We ran r2SCAN on Cs2CrClBr5 (I4mm) (spins alternating (110) planes) and found that its volume per atom is 33.5 A^3/atom. We ran r2SCAN on AuIr2Zr (P4/mmm, No. 123) (-1% [001] uniaxial strain) and found that its volume per atom is 16.2 A^3/atom. We ran PET-OMat-S (machine-learned potential) on GaNiCo2 (P4/mmm, No. 123) and found that its volume per atom is 11.6 A^3/atom. We ran PET-OMAD-S (machine-learned potential) on Ir2SrB2 (Fddd, No. 70) (+4.5% equibiaxial strain in (001)) and found that its volume per atom is 15.7 A^3/atom. As measured, unstrained Ir2SrB2 (Fddd) has a volume of 15.19 Å³/atom (diffraction).